Task: estimate the DFT (r2SCAN) result for Mo6 Ta5 Zr1 [Immm].
Answer: K0 222 GPa

Q: What does r²SCAN+U give for vanadium fluorophosphate (V(PO4)F) [P-1]?
A: The K0 is 69 GPa.

Q: What does DFT (r2SCAN) give for RbSr(CO3)F [P-6m2]?
A: The K0 is 50 GPa.

Task: estimate the DFT (r2SCAN) result for In2 Rh3 Sn1 Y3 [Amm2].
Answer: K0 109 GPa

Task: estimate the r²SCAN+rVV10 result for Cl4 Lu1 Na1 [Pbcn].
Answer: K0 23 GPa

Q: What does DFT (r2SCAN) give for Ag4 Pd1 Sn1 [C2/m]?
A: The K0 is 107 GPa.

Q: What does DFT (r2SCAN) give for Pt8SiB2 [C2/m]?
A: The K0 is 211 GPa.

Q: What does DFT (r2SCAN) give for Ca1 O8 P2 Sn1 Sr1 [P21/m]?
A: The K0 is 39 GPa.

Q: What does DFT (r2SCAN) give for ZrPdAgZn [F-43m]?
A: The K0 is 136 GPa.

Task: estimate the DFT (r2SCAN) result for C1 Sc3 Si1 [P4/mbm].
Answer: K0 114 GPa

Task: estimate the DFT (r2SCAN) result for Ba2Ir4Sn3Sb [P-4m2].
Answer: K0 108 GPa

Task: estimate the DFT (r2SCAN) result for Ge1 Mn1 Pt6 [P4/mmm].
Answer: K0 226 GPa

Task: estimate the DFT (r2SCAN) result for TiAl [Cmcm].
Answer: K0 122 GPa
In experiments on TiAl (γ, P4/mmm), the bulk modulus is 111 GPa.

Q: What does DFT (r2SCAN) give for tin triphosphide (SnP3) [R-3m]?
A: The K0 is 48 GPa.

Task: estimate the DFT (r2SCAN) result for As4 Mg1 Ni6 [P-6m2].
Answer: K0 152 GPa

Q: What does DFT (r2SCAN) give for B2 F9 O6 Tm5 [C2/c]?
A: The K0 is 139 GPa.

Task: estimate the DFT (r2SCAN) result for Au1 Ga1 La1 Mg1 [F-43m].
Answer: K0 69 GPa

Task: estimate the DFT (r2SCAN) result for Bi1 Hf1 Pd6 [P4/mmm].
Answer: K0 159 GPa

Q: What does DFT (r2SCAN) give for Ge1 La1 Pt1 [I41md]?
A: The K0 is 109 GPa.
Experiment gives it a bulk modulus of 144 GPa (tetragonal, non-centrosymmetric ordered alpha-ThSi2 type, 300 K, high-pressure synchrotron powder XRD).

Task: estimate the DFT (r2SCAN) result for Ga2 S1 Y6 [P21/c].
Answer: K0 59 GPa

Q: What does DFT (r2SCAN) give for Ni2 Si1 Sr1 [Pmmn]?
A: The K0 is 78 GPa.

Q: What does r²SCAN+rVV10 give for AlSnSe2 [I4/mcm]?
A: The K0 is 40 GPa.

Task: estimate the DFT (r2SCAN) result for Au1 Pd2 Sc1 [P4/mmm].
Answer: K0 159 GPa

Task: estimate the r²SCAN+U result for Cr1 F6 Rb3 [Fm-3m].
Answer: K0 40 GPa